Simulation summary

r2SCAN0 run on wurtzite BP finished: calculated energy band gap = 2.62 eV [observed: BP (zinc blende, F-43m): band gap = 2.0 eV]
DFT (PBEsol) run on Ti in Im-3m, at 5 GPa finished: average volume per atom = 15.8 Å3/atom [observed: Ti (Im-3m) at ambient pressure: volume = 17.68 Å³/atom (298 K, diffraction)]